First-principles data

When PbGe3Se4 (Pm, No. 6) (-1.5% isotropic strain within the (001) plane) is calculated with rev-vdW-DF2, the atomic volume is 24.3 Å^3/atom.
We ran DFT-PBE on BaTiO3 (Amm2) (+2.4% biaxial strain in the (100) plane) and found that its calculated VBM–CBM gap is 2.64 eV. Experiment gives BaTiO3 (P4mm) a band gap of 3.3 eV (n-type).
We ran DFT-PBE on Bi3InN4 (I4/mmm) and found that its calculated VBM–CBM gap is 0.00 eV.
We ran PET-OMat-S (machine-learned potential) on CuPt-ordered InGaAs2 (R3m) (+3% biaxial strain in the (0001) plane) and found that its strain energy is 16.47 meV atom⁻¹ and its half-trace of the in-plane stress tensor (compression negative) is 3.116 GPa.
When NaAgO (I4/mmm) (-1% uniaxial strain along [001]) is calculated with HSE06@PBE, the calculated VBM–CBM gap is 2.34 eV.
We ran DFT (r2SCAN) on half-Heusler MgCuBi and found that its atomic volume is 21.5 Å^3/atom.
We ran HSE06@PBE on Ga5C3N (P63mc) and found that its calculated smallest direct gap is 1.361 eV.
When Hf2Zr2Ti3N7 (R3m, No. 160) (+1.5% isotropic strain within the (0001) plane) is calculated with DFT (LDA), the electronic density of states near the Fermi level (within about 0.4 eV) is 0.351 states/eV per atom and the half-trace of the in-plane stress tensor (compression negative) is 7.172 GPa.
When GdCuPt6O8 (Pm-3, No. 200) is calculated with PBE+U, the maximum local spin moment is 6.840 μB.
We ran DFT-PBE on Pb2HfTiO6 (R3m, No. 160) (remark: without LO-TO splitting) and found that its highest phonon wavenumber at q = 0 (without LO–TO splitting) is 778 1/cm.
We ran PBE+D3(BJ) on calcium monosilicide (Fm-3m, No. 225) and found that its electronic density of states near the Fermi level (within about 0.2 eV) is 1.887 states/eV per atom, its average Fermi velocity is 3.109 10⁵ m/s and its relative energy E_rel (reference: Cmcm structure) is 802.8 meV atom⁻¹.
We ran SevenNet-0 (machine-learned potential) on magnesium indium oxide (I4/mmm, No. 139) and found that its formation enthalpy is -1.49 eV/atom.
When MgCuZn2O4 (P-42m) is calculated with DFT-PBEsol, the total density of states (TDOS) at E_F is 0.790 states/eV per atom, the DOS spin polarization near E_F is -99.98 % and the maximum local spin moment is 0.560 μB.
When CoAg2Cu5 (P3m1, No. 156) is calculated with PET-OMat-S (machine-learned potential), the Hill shear modulus is 40.79 GPa, the modulus of elasticity (Hill average) is 110.5 GPa, the elastic modulus C11 is 190.7 GPa, the elastic modulus C12 is 114.2 GPa, the elastic modulus C13 is 82.50 GPa and the elastic modulus C33 is 205.2 GPa.
We ran DFT-PBE on Ru3Pt (Pmm2, No. 25) (+0.8% uniaxial strain parallel to [010]) and found that its electronic density of states near the Fermi level (within about 0.2 eV) is 1.081 states/eV per atom and its average Fermi velocity is 3.900 10⁵ m/s.
We ran rev-vdW-DF2 on Al5BN6 (P3m1) and found that its electron effective mass m* is 0.37 m0.
We ran DFT (LDA) on NiCoF2Cl2 (Cmmm, No. 65) and found that its maximum local spin moment is 2.222 μB.
We ran PBE+U on Rb2NiSn2O6 (C2221) and found that its maximum local spin moment is 1.780 μB.
We ran DFT-PBE on CdPbSTe (R3m, No. 160) and found that its atomic volume is 36.3 Å^3/atom.
We ran DFT-PBE on hexagonal La2O3 (P-3m1) (remark: without LO-TO splitting) and found that its highest phonon wavenumber at q = 0 (without LO–TO splitting) is 427 1/cm. Measurements on it find a highest zone-centre phonon of 408 cm⁻¹ (single crystal, Raman spectroscopy).
When InGaAl2N4 (I-4) (-1.2% uniaxial strain along [100]) is calculated with PBE0@PBE, the calculated VBM–CBM gap is 4.10 eV.
We ran DFT-PBEsol on CsRbZrF6 (P3m1) and found that its formation enthalpy is -3.43 eV/atom.
We ran DFT-PBE on Pd3Mg3Al2 (Pmm2, No. 25) and found that its electronic density of states near the Fermi level (within about 0.2 eV) is 0.343 states/eV per atom.
We ran DFT (LDA) on WNi (P4/mmm, No. 123) (-1.6% isotropic strain within the (001) plane) and found that its wavenumber of the lowest-lying optical phonon at the Brillouin zone centre (negative if imaginary) is 185.3 1/cm.